Calculated properties

Ti2TaCu6 (P6/mmm)
functional: DFT-HSE06
calculated band gap: 0.00 eV

chalcostibite copper antimony disulfide (Pnma, #62), +2.4% isotropic strain within the (100) plane
functional: DFT-PBEsol
volume: 20.7 Å³ per atom
observed: unstrained CuSbS2 (Pnma): volume = 20.70 Å³/atom (diffraction)

Mo3Rh2Pt (P3m1)
functional: SevenNet-l3i5 (machine-learned potential)
remark: without LO-TO splitting
highest zone-center phonon: 237 cm⁻¹

YCu4Zn2 (I4/mmm)
functional: DFT-PBEsol
lowest optical phonon at the zone centre (negative if imaginary): 102.0 cm⁻¹
resistivity from phonons at 300 K (in the basal plane): 14.14 μΩ cm
resistivity from phonons at 300 K (along c): 14.20 μΩ cm
electron-phonon coupling constant λ: 0.388
electrons' mean free path at 300 K: 7.944 nm

SnSb2Se2Te2 (R3m, #160)
functional: DFT (LDA)
volume: 28.7 Å³ per atom

SnIn2BeAs2P2 (C2, #5), pressurized to 1 GPa
functional: DFT-HSE06
volume: 23.5 Å³ per atom

SbTe5 (P2/m)
functional: DFT-r2SCAN
density of states within about 0.4 eV of the Fermi level: 0.413 states/eV per atom

BeNa2GeSe3S (P1, #1), +0.75% isotropic strain within the (001) plane
functional: DFT-PBEsol
lowest optical phonon at the zone centre (negative if imaginary): 61.89 cm⁻¹
mean electronic relative permittivity: 5.785
long-wavelength refractive index (mean over directions): 2.405